Calculated properties

Calculations on orthorhombic Hf$_2$TiCoV$_4$Ge$_4$ (Amm2, no. 38) with PET-OMat-S (machine-learned potential) yield a volume per atom of 16 Å3/atom.
With HSE06, we obtain for rhombohedral SnSiO$_3$ (R-3, no. 148) a calculated smallest direct gap of 4.091 eV.
Calculations on monoclinic Sc$_6$P$_3$TeSe$_2$ (C2/m, no. 12) with PBEsol (remark: without LO-TO splitting) yield a top zone-centre optical mode of 373 cm-1.
Calculations on orthorhombic ordered Mg$_{0.5}$Hg$_{0.5}$Te (Amm2, no. 38) with r²SCAN0 yield a calculated electronic band gap of 2.1 eV.
With PBEsol, we obtain for K2LaBiSe4 (P2/m) a bulk modulus of 35 GPa.
With LDA, we obtain for Fe2RuIn3 (P4/mmm) a calculated electronic band gap of 0.0 eV.
Calculations on zinc-blende mercuric telluride with r2SCAN yield a volume per atom of 35 Å3/atom. Experiment gives HgTe (F-43m) a volume of 33.70 Å³/atom (diffraction).
Calculations on orthorhombic intermetallic MoRu (Pmma, no. 51) with PBEsol yield a minimum optical phonon frequency ω$_{min}$ at the Γ point (imaginary modes negative) of 79.21 cm-1.
Calculations on RuAl (R-3m) with PET-OMAD-S (machine-learned potential) yield a volume per atom of 13 Å3/atom. Measurements on RuAl (Pm-3m) find a volume of 13.39 Å³/atom (diffraction).
Calculations on monoclinic Au$_2$B$_2$STe$_2$Se (C2, no. 5) with r2SCAN yield a volume per atom of 21 Å3/atom.
Calculations on Ta2W4Nb (R-3m) with r2SCAN yield a phonon contribution to the basal-plane electrical resistivity at 300 K of 6.964 uOhm cm, a phonon contribution to the c-axis resistivity at 300 K of 7.491 uOhm cm, a dimensionless electron–phonon coupling λ$_{el}$-ph of 0.269 and a mean free path of electrons at 300 K of 13.82 nm.
With Stillinger-Weber (force field), we obtain for monoclinic CdHgZn$_2$Te$_3$Se (Cm, no. 8) an arithmetic mean of the Voigt and Reuss shear moduli of 21.00 GPa, an isotropic Young's modulus in the Voigt–Reuss–Hill (VRH) scheme of 55.45 GPa, an ω$_{max}$(Γ) of the simulation cell of 283.6 cm-1, an alloy formation enthalpy from the Cm parent compounds CdHgZn$_2$Te$_4$ and CdHgZn$_2$Se$_4$ of 6.125 meV/atom, a Poisson's ratio ν$_H$ in the Hill approximation of 0.320 and a longitudinal wave speed c$_L$ in a polycrystal of 3.534 km s⁻¹.